DFT results

formula	space group	case	theory	remark	average volume per atom [Å^3/atom]	experimental value
BaRu2Cd	R-3m	-	PET-OMat-S (machine-learned potential)	-	27.0	-
HfRu₄VN₆	P3m1, #156	-	PET-OMat-S (machine-learned potential)	-	10.2	-
HfZnNiAl	P6₃mc, #186	-	SOGGA	-	14.8	-
D022-TiGa₃	-	-	PET-OMAD-S (machine-learned potential)	-	15.2	volume = 15.67 Å³/atom (diffraction)
Sr₅BaO₆	C2/m, #12	-	rigid-ion Morse (force field)	-	17.6	-
TaGeSb	P4/nmm, #129	-	GGA-PBEsol	-	18.7	-
TaMo₅	P2/m, #10	-	GGA-PBEsol	doubtful: it relaxed to a cell whose proportions differ from the given one's by over 8%	15.7	-
nickel carbodiimide	R3̄m, #166	-4.5% equibiaxial strain in (0001)	GGA-PBEsol	-	8.7	unstrained NiCN2 (P63/mmc): volume = 9.98 Å³/atom (293 K, diffraction)